First-principles data

When akimotoite (MgSiO3) [R-3] (-1.5% biaxial strain in the (0001) plane) is calculated with rigid-ion Morse (force field), the lowest optical phonon at the zone centre (negative if imaginary) is 211.4 cm⁻¹.

We ran rev-vdW-DF2 on Ge2SbGaTe5 [#156] (biaxial ε_∥ = +1.2%, (0001) plane) and found that its lattice constant a is 4.245 Å, its lattice constant c is 16.53 Å, its density is 6.272 g/cm³, its mean distance to the nearest neighbour is 2.941 Å, its shortest distance from Sb to its first shell of neighbours is 3.012 Å and its longest distance from Sb to its first shell of neighbours is 3.199 Å.

We ran DFT-PBE on Sr2SnPbO6 [#123] and found that its volume is 14.8 Å³ per atom.

We ran DFT-PBE on V2TaTiC4 [P2/c] (-1.5% biaxial strain in the (100) plane) and found that its volume is 9.6 Å³ per atom.

When Sc2BiAlO6 [#146] is calculated with MS2, the mean electron effective mass is 0.84 electron masses.

We ran PBE0@PBE on MgSn3O4 [#8] (uniaxially strained by +2.4% along [001], zero transverse strain) and found that its computed smallest direct gap is 2.707 eV.

When TiAs [#194] (+4.5% [1-100]/[11-20] shear strain) is calculated with PET-MAD-S 1.6 (machine-learned potential), the energy relative to the unstrained cell is 7.399 meV/atom and the shear stress is 3.065 GPa.

We ran vdW-DF-cx on Co2NiAl [#225] (P = 6 GPa) and found that its net magnetic moment is 0.55 μB per atom.

We ran MACE-MPA-0 (machine-learned potential) on PdNiGe2 [#99] and found that its formation energy is -0.25 eV per atom.

We ran MACE-MPA-0 (machine-learned potential) on ScAlO3 [#155] (ordered R32 structure with 88% unlike-atom pairs) and found that its elastic Debye temperature is 740.8 K.

When L12 Ni3Fe [#221] is calculated with WC, the net magnetic moment is 1.20 μB per atom. Measurements on it find a saturation moment per atom of 1.2 μB (Cu3Au type, 0 K, ordered state).

When wolframite-type MgWO4 [#13] (biaxial ε_∥ = +1.6%, (100) plane) is calculated with DFT-PBEsol, the lattice constant a is 4.621 Å, the lattice constant b is 5.773 Å, the lattice constant c is 5.012 Å, the density is 6.761 g/cm³, the mean distance to the nearest neighbour is 1.888 Å and the shortest distance from W to its first shell of neighbours is 1.807 Å. In the lab, MgWO4 (wolframite, P2/c) shows a = 4.689, b = 5.675, c = 4.928 Å (powder x-ray diffraction, on the paper's own axes). In the lab, unstrained MgWO4 (monoclinic, P2/c) shows a density of 6.8 g/cm³.

We ran DFT (LDA) on Sn3SSe2 [#164] and found that its formation energy is -0.16 eV per atom.

We ran DFT-PBE on a 2D form of BiSbI6 (uniaxial strain of -1% parallel to the shortest primitive vector) and found that its mean electron effective mass is 0.50 electron masses.

We ran r2SCAN+D3(BJ) on Nb2V2CN3 [Cm] and found that its computed band gap is 0.00 eV.

When CdZn2S2Se [#119] (uniaxial strain ε = +1% along [100]) is calculated with CHGNet 0.3.0 (machine-learned potential), the volume is 23.4 Å³ per atom.

We ran DFT-r2SCAN on ThCo3 [R-3m] (+1% biaxial strain in the (0001) plane) and found that its net magnetic moment is 0.70 μB per atom.

When CaTiO3 [#221] (in the PbTiO3 lattice) is calculated with DFT-r2SCAN, the mean electron effective mass is 0.62 electron masses.

We ran PBE+U on BaP2Cr2O8 [P1] and found that its lattice constant a is 5.227 Å, its lattice constant b is 5.267 Å and its lattice constant c is 8.355 Å.

When TiRu3O8 [#12] (uniaxial strain ε = -1% along [001]) is calculated with DFT (LDA), the density of states within about 0.4 eV of the Fermi level is 0.695 states/eV per atom, the energy relative to the unstrained cell is 0.319 meV/atom and the uniaxial stress, positive in tension is -0.927 GPa.

When VHfZrNbO8 [#82] (P = 4.5 GPa) is calculated with DFT-r2SCAN, the largest spin moment on one atom is 1.487 μB.

When ordered InTe0.5Se0.5 [#123] (P = 3 GPa) is calculated with DFT-r2SCAN, the lattice constant a is 3.644 Å, the lattice constant c is 7.447 Å, the density is 7.323 g/cm³, the mean distance to the nearest neighbour is 3.143 Å, the shortest distance from In to its first shell of neighbours is 3.106 Å and the longest distance from In to its first shell of neighbours is 3.644 Å.

We ran PET-MAD-S 1.6 (machine-learned potential) on a 2D form of CuSnO2 (uniaxial strain of +1% parallel to the shortest primitive vector) and found that its energy relative to the unstrained cell is 0.704 meV/atom and its uniaxial stress, positive in tension is 0.610 N/m.

When Zr3Si3N8 [#6] is calculated with DFT-PBEsol, the mean electron effective mass is 0.91 electron masses.

We ran optB88-vdW on Sc5Si3 [#193] (remark: doubtful: it includes the strain energy of another functional's geometry) and found that its formation energy is -0.77 eV per atom. When it is measured, the formation enthalpy is -719.1 kJ/mol (solute-solvent drop calorimetry at 1473 K).

When TeSO6 [#148] (P = 3 GPa) is calculated with DFT-PBEsol, the lattice constant a is 4.613 Å, the lattice constant c is 12.22 Å, the density is 5.655 g/cm³, the mean distance to the nearest neighbour is 1.697 Å, the shortest distance from S to its first shell of neighbours is 1.661 Å and the longest distance from S to its first shell of neighbours is 1.661 Å.

We ran DFT-PBEsol on CdGeN2 [#156] (biaxial ε_∥ = +1%, (10-10) plane) and found that its lattice constant c is 5.833 Å, its density is 6.511 g/cm³, its mean distance to the nearest neighbour is 1.925 Å, its shortest distance from Cd to its first shell of neighbours is 2.169 Å, its longest distance from Cd to its first shell of neighbours is 2.286 Å and its strain normal to the (10-10) plane is -0.974 %.

We ran HSE06@PBE on zinc-blende CdS [#216] (biaxial ε_∥ = -3%, (111) plane) and found that its computed band gap is 1.86 eV. As measured, unstrained CdS (sphalerite, F-43m) has a band gap of 2.4 eV.

We ran PW91 on MoSSe [#187] and found that its computed smallest direct gap is 0.857 eV.

When wolframite-type NiWO4 (uniaxial strain ε = +1.5% along [001]) is calculated with HSEsol, the computed band gap is 2.99 eV. When unstrained NiWO4 (wolframite, P2/c) is measured, the band gap is 2.97 eV.

We ran DFT (LDA) on MnAsTe3 [#12] and found that its formation energy is 0.01 eV per atom.

When NiSi [Pmmn] (+1.2% biaxial strain in the (010) plane) is calculated with SCAN, the density of states within about 0.2 eV of the Fermi level is 0.260 states/eV per atom and the mean Fermi velocity is 6.144 10⁵ m/s.